the (110) AgCu$_{2}$ surface (space group No. 139) (5.7 Å film) was studied in DFT-r2SCAN, where its surface energy γ equals 1.3 J m⁻². Within DFT-PBEsol, the (110) MgScZr$_{2}$ surface (space group No. 25) (7.7 Å film) is found to have a WF of 3.9 eV. Br2 Cl4 Cs1 Rb1 Te1 (space group I-4m2, tetragonal) was studied in DFT-r2SCAN, where its average volume per atom equals 33 Å³/atom. Hf2CoAu (space group P21/m) was studied in DFT-HSE06, where its theoretical E$_{g}$ equals 0.0 eV. Within DFT-HSE06, the (110) WPt$_{4}$ surface (space group No. 87) (8.8 Å film) is found to have a theoretical E$_{g}$ of 0.0 eV. Na$_{2}$MnSiO$_{4}$ (space group No. 7) was studied in N12, where its maximum local spin moment equals 4.338 Bohr magnetons. Pd$_{5}$Si (space group No. 63) was studied in DFT-r2SCAN, where its density of states within about 0.4 eV of the Fermi energy equals 0.646 states/eV per atom. Within DFT (LDA), Sn substituting for Al in Ir7Al (space group Fm-3m) (1 in 4) (remark: doubtful: it includes the strain energy of another functional's geometry) is found to have a substitution energy of 2.1 eV. Within HSE03+SOC, the (100) surface of SrCaSi4 (space group I-4m2) (10.8 Å film) is found to have a WF of 3.3 eV. RaAg$_{2}$SnS$_{4}$ (space group No. 23) was studied in PET-MAD-S 1.6 (machine-learned potential), where its bulk modulus B$_{0}$ equals 34 GPa. Within MGGAC, C15 NbCo$_{2}$ (space group No. 227) is found to have a density of states within about 0.4 eV of the Fermi energy of 1.399 states/eV per atom. Within DFT-r2SCAN, CdBr$_{2}$ (space group No. 12) is found to have a theoretical E$_{g}$ of 3.5 eV. Experiment gives CdBr2 (R-3m) a band gap of 4.5 eV. Within optB88-vdW, Ga substituting for Ge (site 5 of 8) in Sn3Ge8Si3 (space group Cm) (1 in 16) is found to have a density of states within about 0.4 eV of the Fermi energy of 0.135 states/eV per atom. The (100) surface of Ce2Pd2Pb (space group P4/mbm) (7.8 Å film) was studied in DFT-PBEsol, where its density of states within about 0.2 eV of the Fermi energy equals 4.457 states/eV per atom. the (11$\bar{2}$0) MgZn$_{3}$Te$_{4}$ surface (space group No. 156) (10.8 Å film) was studied in DFT-HSE06, where its theoretical E$_{g}$ equals 2.9 eV. Experiment gives bulk MgZn3Te4 (alloy, F-43m) a band gap of 2.4 eV (UV-vis-NIR transmittance). Within TASK, the (001) surface of AlNbO4 (space group P2/c) (4.9 Å film) is found to have an E$_{vac}$ − E$_{CBM}$ of 3.3 eV. A sheet of Ge3S2Se4 was studied in DFT-PBEsol (remark: doubtful: the k-mesh, or the interpolation on it, may be too coarse), where its cell parameter a equals 3.444 Å, its b equals 9.386 Å, its ⟨d$_{NN}$⟩ equals 2.465 Å, its height difference Δz between the highest and lowest atoms equals 3.116 Å and its mean interatomic distance between germanium and its 6 nearest neighbouring atoms equals 2.505 Å. A tantalum dopant on a titanium site in Ti$_{2}$Co$_{3}$Ni (space group No. 166) (1 in 8) was studied in PBEsol+DMFT, where its maximum PM-phase persistent d-shell moment equals 0.338 Bohr magnetons and its largest instantaneous d-electron local moment equals 1.641 Bohr magnetons. Within DFT-r2SCAN, a nickel dopant on a silver site in B11 TiAg (space group No. 129) (6.25% Ni) is found to have a density of states within about 0.4 eV of the Fermi energy of 0.500 states/eV per atom. Ga substituting for C (site 1 of 2) in Y2C3N6 (space group C2/m) (1 in 9) was studied in DFT-PBEsol, where its net spin magnetization integrated over the cell equals 1 Bohr magnetons and its maximum local spin moment equals 0.238 Bohr magnetons. Within HISS, the (110) Y$_{5}$Ir$_{4}$Ni surface (space group No. 123) (4.7 Å film) is found to have a WF of 3.2 eV. Within PET-OMAD-S (machine-learned potential), MgPd$_{2}$Zn (space group No. 123) (remark: without LO-TO splitting) is found to have a highest Γ-point phonon frequency of 272 cm⁻¹. Within DFT-r2SCAN, the (001) Zr$_{2}$ZnN surface (space group No. 63) (6.6 Å film) is found to have a WF of 3.5 eV. The neutral oxygen self-interstitial in VTiTaO$_{6}$ (space group No. 102) (36-atom cell) was studied in LDA+U, where its net spin magnetization integrated over the cell equals 6 Bohr magnetons and its maximum local spin moment equals 1.458 Bohr magnetons.